Simulation summary

[LDA] TiW [P21/m], (001) surface, 20.5 Å film: work function φ = 3.65 eV
[PBEsol] In2Ga4As5Sb [P3m1], neutral In vacancy (next to 4 As), 36-atom cell (remark: doubtful: the moment doesn't fit the electron count, so bands are partly filled on this k-mesh): net μ_spin per cell = 0.778 Bohr magnetons, maximum atom-resolved spin moment = 0.062 Bohr magnetons
[PBE] tetragonal YZnAsO [No. 129], neutral Y-on-Zn antisite (Y_Zn), 32-atom supercell: avg. 1NN radial relaxation around the defect (+ outward, − inward) = 0.127 Å, maximum host-atom displacement = 0.198 Å
[PW91] cubic K2S(111) [No. 225], 8.6-Å-thick slab: electron affinity (EA) = 1.29 eV
[PBE] tetragonal HfSnSi2O8 [No. 119], B incorporated on the Si sublattice (B_Si) (site 1 of 2), 25% B-doped: net μ_spin per cell = 1 Bohr magnetons, maximum atom-resolved spin moment = 0.166 Bohr magnetons
[PBE] cubic ordered Mg0.75Zn0.25O [No. 221], neutral Zn monovacancy (V_Zn), 32-atom supercell: net μ_spin per cell = 1.934 Bohr magnetons, maximum atom-resolved spin moment = 0.134 Bohr magnetons
[LDA] hexagonal Sc2Al(10-10) [No. 194], 12.6-Å-thick slab: work function φ = 3.32 eV
[r2SCAN] tetragonal ThCo2Si2 [No. 139], As incorporated on the Si sublattice (As_Si), 1 of 10 replaced: density of states within about 0.4 eV of the Fermi energy = 0.569 states/eV per atom, net μ_spin per cell = 6.883 Bohr magnetons, maximum atom-resolved spin moment = 0.852 Bohr magnetons
[PW91] tetragonal NbN(110) [No. 109], 6.2-Å-thick slab: ionization potential = 2.98 eV
[HSE06] trigonal In3PAsSb(11-20) [No. 156], 8.7-Å-thick slab: electron affinity (EA) = 3.70 eV
[PBE] orthorhombic TiO2(001) [No. 62], 13.5-Å-thick slab: electron affinity (EA) = 3.92 eV [experiment: TiO2 (phase not stated): electron affinity 4.1 eV]
[HSEsol] zinc-blende CuCl(110) [No. 216], 9.6-Å-thick slab (remark: doubtful: the cells may differ in a second way, such as a distortion that only some of them made, so their differences needn't come from the stated change): ionization potential = 6.55 eV
[r2SCAN] hexagonal YTeCl(11-20) [No. 186], 4.2-Å-thick slab: electron affinity (EA) = 3.63 eV
[PBEsol] tetragonal ZrMo2 [No. 141], -0.8% biaxial strain in the (001) plane: cell parameter a = 5.282 Å, c-axis lattice parameter = 7.617 Å
[PBE] LiCuCl2 [P3m1]: K_0 = 34 GPa
[PBE] Ge3Si3N8 [Cc], V substituting for Ge (site 2 of 3), 1 in 6: cell parameter a = 8.096 Å, b = 14.03 Å, c-axis lattice parameter = 5.845 Å, average distance from the dopant site to its 4 nearest neighbors = 1.862 Å, volume change per atom = 0.561 %
[r2SCAN] Mn2AlB2 MAB phase: cell parameter a = 2.872 Å, b = 11.01 Å, c-axis lattice parameter = 2.812 Å, D_calc = 5.917 g/cm³, mean nearest-neighbour (NN) spacing = 1.994 Å, avg. distance from Mn to its 6 NNs = 2.130 Å [experiment: a = 2.923, b = 11.07, c = 2.899 Å (powder X-ray diffraction, on the paper's own axes)]
[PBE+D3(BJ)] 4H-SnSe2, atomically thin sheet, N = 3 layers (remark: doubtful): electron affinity (EA) = 5.37 eV [experiment: SnSe2 (P-3m1): electron affinity 5.18 eV (n-type)]
[PBE] KO3Cl phase II(11-20) [No. 160], 11.4-Å-thick slab: electron affinity (EA) = 1.11 eV
[HSE06@PBE] orthorhombic AlNbO4 [No. 65]: calculated direct band gap = 3.445 eV
[HSE06@PBE] Rb4HCl3 [P4/mmm]: calculated band gap = 4.28 eV
[PBEsol] rock-salt NbC [No. 225], N incorporated on the C sublattice (N_C), 12.5% N-doped: density of states within about 0.4 eV of the Fermi energy = 0.332 states/eV per atom
[PBE+D3(BJ)] TlGaGe2Te2 [R3m], sheet, 2 layers: mean nearest-neighbour (NN) spacing = 2.613 Å, vertical height h between the lowest and highest atoms = 20.59 Å, average layer-to-layer distance = 11.87 Å
[PBEsol] rhombohedral Na3AuS2 [No. 167], neutral S monovacancy (V_S), 24-atom supercell: calculated width of the largest electronic gap close to E_F = 2.186 eV, calculated ε(lowest unoccupied) − ε(highest occupied) = 2.186 eV
[PBEsol] ThCd3, (0001) film, about 10 Å thick, with Zn for the outermost Cd: work function φ = 3.43 eV
[PBE+D3(BJ)] triclinic ordered Bi2S1.5Te1.5 [No. 2], neutral Bi-on-Te antisite (Bi_Te) (6-fold site), 30-atom supercell (remark: doubtful): net μ_spin per cell = 0.160 Bohr magnetons, maximum atom-resolved spin moment = 0.030 Bohr magnetons
[vdW-DF-C09] trigonal TiMoN2 [No. 164]: density of states within about 0.4 eV of the Fermi energy = 0.339 states/eV per atom
[PBE] orthorhombic YNiRh4 [No. 65] (remark: doubtful: the cell and its end members may not have kept one structure): enthalpy of mixing ΔH_mix from the P6/mmm end members YNi5 and YRh5 = -13.19 meV atom⁻¹
[PBE+D3(BJ)] monoclinic MoReS2Se2 [No. 8], atomically thin sheet, 1-layer slab: cleaving energy = 0.61 J m-2
[PBE] Ga3ScAl2N6 [P31m], neutral N vacancy (next to 3 Ga and 1 Sc), 36-atom cell (remark: doubtful): net μ_spin per cell = 1 Bohr magnetons
[PBEsol] B1 KF: volume per atom = 18.5 Å³/atom [experiment: volume 19.11 Å³/atom (diffraction)]
[r2SCAN] MgZnO2 [P3m1]: calculated band gap = 2.29 eV [experiment: Mg0.5Zn0.5O (alloy): band gap 4.5 eV (film)]